Calculated properties

| Crystal | Space group | Method | Remark | Formation energy from the elements [eV atom⁻¹] | measured |
|---|---|---|---|---|---|
| Sr2Fe2OS2Br2 | I4/mmm | r²SCAN | - | -1.50 | - |
| Sr2AlNbO6 | Fm-3m | PBEsol | - | -3.10 | - |
| hexagonal TiVGe | P-62m, no. 189 | MACE-MPA-0 (machine-learned potential) | - | -0.38 | - |
| rhombohedral SnCu<sub>2</sub>Sb | R-3m, no. 166 | r²SCAN | - | 0.22 | - |
| orthorhombic Sn<sub>4</sub>In<sub>4</sub>AgCu | Amm2, no. 38 | r²SCAN | doubtful: it relaxed to a cell whose proportions differ from the given one's by over 8% | 0.13 | - |
| η-Sn<sub>4</sub>Au | Ccce, no. 68 | HSE06 | - | 0.00 | Sn4Au (η, Aea2): formation enthalpy = -38.7 kJ/mol, or -0.0802 eV/atom (273 K) |
| tetragonal Ga<sub>2</sub>AsBi | I-42d, no. 122 | PBEsol | - | -0.11 | - |
| orthorhombic In<sub>2</sub>Ir<sub>2</sub>B | Immm, no. 71 | rVV10 | doubtful: it includes the strain energy of another functional's geometry | -0.13 | - |
| tetragonal SiO<sub>2</sub> | I4/m, no. 87 | HSE06 | doubtful: it includes the strain energy of another functional's geometry | -2.71 | SiO2 (P3121): formation enthalpy = -910.9 kJ/mol (298 K, Kubaschewski thermochemical tables) |
| triclinic AlTlCu<sub>2</sub>SeS<sub>3</sub> | P1, no. 1 | GAM | - | -0.23 | - |
| rhombohedral InTa<sub>2</sub>C | R3m, no. 160 | r2SCAN+rVV10 | - | -0.50 | - |
| trigonal HgCd<sub>5</sub>S<sub>4</sub>Se<sub>2</sub> | P3m1, no. 156 | r²SCAN | - | -0.70 | - |